According to OFR2, fluorite-type PtSn2 (biaxial ε_∥ = +2%, (111) plane) has a theoretical energy gap of 0.00 eV.

At the TM level, the titanium oxide Ti4O5 (I4/m) shows a volume of 10.1 Å3/atom.

At the WC level, the lead germanide PbGe5 (P63mc) shows a DOS within ~0.4 eV of E_F of 0.200 states/eV per atom.

At the optB88-vdW level, HfSn2Se6 (C2/m) (remark: doubtful: the gap is so narrow that the bands may be crossed or inverted) shows a theoretical direct gap E_g,dir of 0.345 eV.

According to PBEsol, SrCoSi (P4/nmm) has a c33 of 35.92 GPa, a c44 of 20.53 GPa, a Poisson's ratio ν_H in the Hill approximation of 0.201, a longitudinal sound speed in the polycrystalline material of 4.277 km s⁻¹, a transverse wave speed c_T in a polycrystalline solid of 2.616 km s⁻¹ and a Debye temperature from elastic constants of 307.3 K.

According to AM05, the magnesium silver indium selenide Mg2AgInSe4 (I-42m) (external pressure of 2 GPa) has a theoretical energy gap of 1.29 eV.

According to BEEF-vdW, Pb3SnSe2S2 (C2/m) (remark: doubtful) has an electron band mass of 0.15 m_e.

According to SevenNet-0 (machine-learned potential), KMgBO3 (C2/c) (remark: without LO-TO splitting) has a highest Γ-point phonon frequency of 1249 cm-1.

At the SevenNet-l3i5 (machine-learned potential) level, the magnesium calcium zinc selenide MgCaZn3Se5 (Imm2) shows a G_H of 14.87 GPa, a Hill Young's modulus E_H of 40.42 GPa, a Poisson's ratio ν_H in the Hill approximation of 0.359, a longitudinal sound speed in the polycrystalline material of 4.047 km s⁻¹, a transverse wave speed c_T in a polycrystalline solid of 1.899 km s⁻¹ and a Debye temperature from elastic constants of 213.8 K.

At the r²SCAN level, Sr2Ru4Si2AsP (Amm2) shows a volume of 18.4 Å3/atom.

According to PBEsol, InAlGa2P3As (Pm) has a volume of 22.1 Å3/atom.

According to HSE06, the barium thallium indium phosphide Ba4Tl3InP4 (Cm) (remark: doubtful: it includes the strain energy of another functional's geometry) has a formation energy per atom of -0.75 eV per atom.

At the r²SCAN level, MgGa2Se2Te2 (C2) (+2% biaxial strain in the (100) plane, other dimensions held) shows a strain energy per atom of 5.345 meV/atom and a direction-averaged in-plane stress σ_ip (positive for tension) of 1.406 GPa.

According to PET-MAD-S 1.6 (machine-learned potential), ZrNbN2 (P-6) has a formation energy per atom of -1.53 eV per atom.

According to r2SCAN+SOC, BaAgGa intermetallic (P4/nmm) has a volume of 28.8 Å3/atom.

According to SevenNet-l3i5 (machine-learned potential), the barium strontium copper antimonide Ba3SrCu4Sb4 (C2/m) has a volume of 28.8 Å3/atom.

At the r²SCAN level, RuB (P63/mmc) shows a volume of 10.2 Å3/atom.

According to EAM (force field), Ag8Al (I4/mmm) (+3% biaxial strain in the (110) plane, other dimensions held) has a strain energy per atom of 17.60 meV/atom and a direction-averaged in-plane stress σ_ip (positive for tension) of 5.013 GPa.

At the HSE06 level, RuAuSn4 (P4/mmm) shows a DOS within ~0.2 eV of E_F of 0.271 states/eV per atom.

In experiments on unstrained KTaO3 (Pm-3m), the volume is 12.69 Å³/atom (298 K, diffraction). According to PBEsol, the potassium tantalum oxide KTaO3 (Pm-3m) (+1% uniaxial deformation along [110]) has a volume of 12.8 Å3/atom.

At the HSE06 level, TaSi4C3Ge2 (Cm) shows a DOS within ~0.2 eV of E_F of 0.236 states/eV per atom.

According to WC, Mg2CoZnCu2 intermetallic (C2/m) has a DOS within ~0.4 eV of E_F of 0.598 states/eV per atom.

According to AM05, the niobium chromium carbide Nb3CrC4 (Pm-3m) (biaxial ε_∥ = -1%, (001) plane) has a DOS within ~0.2 eV of E_F of 0.380 states/eV per atom, an electron spin polarization in an energy window around E_F of 7.43 %, a largest local magnetic moment (spin contribution) of 1.992 μ_B, a strain energy per atom of 5.402 meV/atom and a direction-averaged in-plane stress σ_ip (positive for tension) of -8.141 GPa.

In the lab, B (amorphous) shows a smallest direct gap of 1.38 eV (film, from spectral dependence of imaginary permittivity, optical constants). At the rMS-RPBEl level, alpha-rhombohedral B (+0.75% uniaxial deformation along [11-20]) shows a theoretical direct gap E_g,dir of 1.954 eV.